When monoclinic Pb3Cd3S4Se2 [Cm] is calculated with r2SCAN0, the calculated largest gap near EF is 2.577 eV and the calculated E_gap (HOMO-LUMO) is 2.577 eV. When rhombohedral CaB2SiO6 [R-3] is calculated with HSE06 hybrid DFT, the calculated largest gap near EF is 7.819 eV and the calculated E_gap (HOMO-LUMO) is 7.819 eV. We ran r2SCAN meta-GGA on a neutral Ca vacancy defect (Vac_Ca) in hexagonal Na3Ca3AlP4 [P63mc] (44-atom cell) and found that its calculated largest gap near EF is 1.591 eV and its calculated E_gap (HOMO-LUMO) is 0.000 eV. We ran HSE06 hybrid DFT on a Bi-on-Si substitution (Bi_Si) in monoclinic CaMoSiO5 [C2/c] (1 in 4) (remark: doubtful: the run may have ended in a false, metastable or unconverged electronic or spin state) and found that its calculated largest gap near EF is 0.347 eV, its calculated E_gap (HOMO-LUMO) is 0.000 eV and its highest spin magnetic moment among all atomic sites is 1.131 μ_B. We ran HSE12 on tetragonal ordered Si0.5Sn0.5 [I-4] and found that its calculated largest gap near EF is 1.174 eV and its calculated E_gap (HOMO-LUMO) is 1.174 eV. When orthorhombic In5GaSb6 [Pmm2] is calculated with r2SCANh+SOC, the calculated largest gap near EF is 0.287 eV and the calculated E_gap (HOMO-LUMO) is 0.287 eV. We ran r2SCAN meta-GGA on a Ru-on-Al substitution (Ru_Al) in orthorhombic perovskite ScAlO3 (1 in 8) (remark: doubtful) and found that its calculated largest gap near EF is 2.031 eV. When Ti substituting for In (site 1 of 2) in YScInN3 [C2] (1 in 6) is calculated with HSE06 hybrid DFT, the calculated largest gap near EF is 2.046 eV and the calculated E_gap (HOMO-LUMO) is 0.000 eV. We ran r2SCAN+rVV10 on a Mn-on-Si substitution (Mn_Si) in wurtz-stannite Cu2CdSiS4 (1 in 4) and found that its calculated largest gap near EF is 1.158 eV and its calculated E_gap (HOMO-LUMO) is 0.000 eV. Experiment gives undoped Cu2CdSiS4 (orthorhombic, Pmn21) a band gap of 2.45 eV. We ran HSE06+SOC on Cr substituting for B in w-BN [P63mc] (1 in 24) (remark: doubtful) and found that its calculated largest gap near EF is 2.075 eV. As measured, undoped BN (hexagonal, P63/mmc) has a band gap of 6.5 eV (approximate). We ran DFT (PBEsol) on cubic RbBaRhF6 [F-43m] and found that its calculated largest gap near EF is 2.141 eV and its calculated E_gap (HOMO-LUMO) is 2.141 eV. When a Sn-on-Ge substitution (Sn_Ge) in FeSi-type RuGe (12.5% Sn) is calculated with HSE03, the calculated largest gap near EF is 0.408 eV and the calculated E_gap (HOMO-LUMO) is 0.408 eV. As measured, undoped RuGe (B20 cubic, P213) has a band gap of 0.15 eV (ceramic, electrical resistivity). When a neutral native Se interstitial (Se_i) in triclinic ZrSn3S7Se [P1] (24-atom cell) is calculated with r2SCAN0, the calculated largest gap near EF is 1.317 eV and the calculated E_gap (HOMO-LUMO) is 1.317 eV. We ran DFT (PBEsol) on a neutral native Cl interstitial (Cl_i) in monoclinic Sb3O4Cl [P2/c] (32-atom cell) and found that its calculated largest gap near EF is 2.170 eV and its calculated E_gap (HOMO-LUMO) is 0.000 eV. When orthorhombic HMnOCl [Cmc21] is calculated with HSE06 hybrid DFT, the calculated largest gap near EF is 4.417 eV, the calculated E_gap (HOMO-LUMO) is 4.417 eV and the highest spin magnetic moment among all atomic sites is 4.444 μ_B. When Rb substituting for K (site 1 of 2) in K2ScTlCl6 [R3] (1 in 8) is calculated with DSH, the calculated largest gap near EF is 7.105 eV and the calculated E_gap (HOMO-LUMO) is 7.105 eV. We ran HSE06 hybrid DFT on rhombohedral CaCrF6 [R-3] (remark: doubtful) and found that its calculated largest gap near EF is 3.153 eV. We ran HSE06 hybrid DFT on trigonal ordered In0.25Ga0.75N [P3m1] and found that its calculated largest gap near EF is 1.840 eV and its calculated E_gap (HOMO-LUMO) is 1.840 eV. Measurements on In0.25Ga0.75N (alloy, wurtzite, P63mc) find a band gap of 2.71 eV (film, spectroscopic ellipsometry). We ran DFT (PBEsol) on rhombohedral SrB2PtO6 [R-3] and found that its calculated largest gap near EF is 2.300 eV and its calculated E_gap (HOMO-LUMO) is 2.300 eV. When BaGa2SiSe6 [P1] is calculated with HSE06 hybrid DFT, the calculated largest gap near EF is 3.169 eV and the calculated E_gap (HOMO-LUMO) is 3.169 eV. When BaGa2SiSe6 (trigonal, R3) is measured, the band gap is 2.88 eV. When a Cd-on-Cu substitution (Cd_Cu) in tetragonal BeCu2SiS4 [I-42m] (1 in 10) is calculated with HSE06 hybrid DFT, the calculated largest gap near EF is 2.534 eV and the calculated E_gap (HOMO-LUMO) is 0.000 eV. We ran HISS on a neutral Pb-on-Se antisite (Pb_Se) (site 2 of 3) in monoclinic Na2PbGeSe4 [Cm] (32-atom cell) and found that its calculated largest gap near EF is 0.989 eV and its calculated E_gap (HOMO-LUMO) is 0.989 eV. We ran HSE12s on a neutral Mg-on-Zr antisite in MgZrRhIn [F-43m] (32-atom cell) (remark: doubtful) and found that its calculated largest gap near EF is 0.344 eV and its total spin magnetic moment of the cell is 2 μ_B. We ran HSE06 hybrid DFT on Cd substituting for Zn in LiNbO3-type ZnGeO3 [R3c] (1 in 8) and found that its calculated largest gap near EF is 3.563 eV and its calculated E_gap (HOMO-LUMO) is 3.563 eV. When a neutral Br-on-Cl antisite (Br_Cl) in tetragonal Cs2TeCl4Br2 [I4/mmm] (36-atom cell) is calculated with HISS, the calculated largest gap near EF is 3.240 eV and the calculated E_gap (HOMO-LUMO) is 3.240 eV. When triclinic SiO2 [P1] is calculated with optB88-vdW, the calculated largest gap near EF is 6.139 eV and the calculated E_gap (HOMO-LUMO) is 6.139 eV. In the lab, SiO2 (amorphous, fused silica) shows a band gap of 9.0 eV (298 K). When a Pb-on-Bi substitution (Pb_Bi) in rhombohedral RbK2BiI6 [R3] (1 in 4) is calculated with HSE06 hybrid DFT, the calculated largest gap near EF is 2.872 eV, the calculated E_gap (HOMO-LUMO) is 0.553 eV, the total spin magnetic moment of the cell is 1 μ_B and the highest spin magnetic moment among all atomic sites is 0.127 μ_B. When monoclinic CuWO3F2 [P21/m] is calculated with DFT (PBEsol) (remark: doubtful), the calculated largest gap near EF is 1.408 eV. We ran EV93 on Hf substituting for Lu in Lu3Al5O12 [Ia-3d] (1 in 12) and found that its calculated largest gap near EF is 4.256 eV and its calculated E_gap (HOMO-LUMO) is 0.904 eV. Measurements on undoped Lu3Al5O12 (garnet, Ia-3d) find a band gap of 7.0 eV. When Cs2ZrO3 [Cmcm] is calculated with HSE06 hybrid DFT, the calculated largest gap near EF is 5.415 eV and the calculated E_gap (HOMO-LUMO) is 5.415 eV. When orthorhombic SrLuCuSe3 [Cmcm] is calculated with SOGGA, the calculated largest gap near EF is 0.959 eV and the calculated E_gap (HOMO-LUMO) is 0.959 eV. We ran HSE06 hybrid DFT on trigonal Cd3Hg2Zn3S8 [P3m1] and found that its calculated largest gap near EF is 1.652 eV and its calculated E_gap (HOMO-LUMO) is 1.652 eV.